First-principles data

According to PBE, CoAg (P-6m2) (on the lattice of CoCu) has a D(E) averaged from about 0.2 eV below to about 0.2 eV above E_F of 1.056 states/eV per atom, an average Fermi velocity of 3.025 10⁵ m/s, a spin polarization P close to the Fermi level of -72.69 % and a highest spin moment of any atom of 1.542 μ_B.
Experimentally, Mg (P63/mmc) has a bulk modulus of 32.5 GPa (hcp, powder, 300 K, in situ X-ray diffraction under pressure). At the PBEsol level, hcp Mg (relaxed from hcp) shows a bulk modulus of 38 GPa.
According to PBEsol, chalcopyrite ZnSnP₂ ([001] axis strained uniaxially by +3%) has a ΔE vs. the undeformed cell of 4.635 meV per atom and a tension-positive uniaxial stress of 2.322 GPa.
According to MS2, zinc-blende Si₀.₅Ge₀.₅ (F4̄3m) has a mean atomic volume of 21.4 Å³ per atom.
According to optB88-vdW, HfCoGa intermetallic (P6̄2m) (-1.5% (101̄0) biaxial strain) has a mean atomic volume of 15.0 Å³ per atom.
According to revTPSS, Al4C2Ge (R3m) (at 2 GPa) has a D(E) averaged from about 0.2 eV below to about 0.2 eV above E_F of 0.265 states/eV per atom.
At the PET-OMat-S (machine-learned potential) level, TaRhCo2 (P4/mmm) (+0.75% biaxial strain in the (100) plane) shows a mean atomic volume of 13.1 Å³ per atom.
According to PBEsol, calcium titanium platinum oxide (Ca₂TiPtO₆) (C2/m) (-0.5% (010) biaxial strain) has a mean atomic volume of 11.0 Å³ per atom.
At the PBEsol level, ordered NaTa₀.₅Nb₀.₅O₃ (P4/mmm) (-1.5% (001) biaxial strain) shows a lattice parameter a of 3.885 Å, a cell parameter along the c axis of 7.927 Å, a ρ of 5.771 g/cc, a ⟨d_NN⟩ of 2.110 Å, a distance from sodium to the closest atom in its first coordination shell of 2.747 Å and a maximum distance from Na to its first-shell neighbors of 2.791 Å.
At the PBEsol level, Cr3MnS4 (P2/m) (remark: not the ground state) shows a mean atomic volume of 13.4 Å³ per atom.
According to PBE, aluminum gallium phosphide (AlGa₅P₆) (Cm) (+1% (100) biaxial strain) has a maximum distance from P to its first-shell neighbors of 2.402 Å and a strain component in the direction normal to (100) of -0.418 %.
At the LDA level, Ga₆P₄SbAs (Pm) ((001) plane strained biaxially by -3.6%, remaining dimensions unchanged) (remark: doubtful) shows a m_e* of 0.23 mₑ.
According to PET-OMat-S (machine-learned potential), ordered In₀.₅Sc₀.₅N (Cm) has a G_H of 47.20 GPa, a Young's modulus (Voigt–Reuss–Hill average) of 125.9 GPa, a Voigt-Reuss-Hill Poisson ratio ν_VRH of 0.334, a longitudinal sound velocity v_l (polycrystalline) of 6.095 km s⁻¹, a shear sound speed (polycrystalline) of 3.043 km s⁻¹ and an elastic Debye temperature θ_D of 409.5 K.
According to PET-OMat-S (machine-learned potential), LaBi₃ intermetallic (Pm3̄m) has a G_H of 22.28 GPa, a Young's modulus (Voigt–Reuss–Hill average) of 58.48 GPa, an elastic stiffness constant C11 of 78.48 GPa, an elastic stiffness constant C12 of 38.78 GPa, an elastic stiffness constant C44 of 24.06 GPa and a Voigt-Reuss-Hill Poisson ratio ν_VRH of 0.313.
According to MACE-MPA-0+D3(BJ) (machine-learned potential), Ga₃AsP₂O₁₂ (C2) (+0.8% (100) biaxial strain) has a mean atomic volume of 13.5 Å³ per atom.
According to PBEsol, TaNb₂CN₂ (Immm) has a maximum distance from Ta to its first-shell neighbors of 2.199 Å.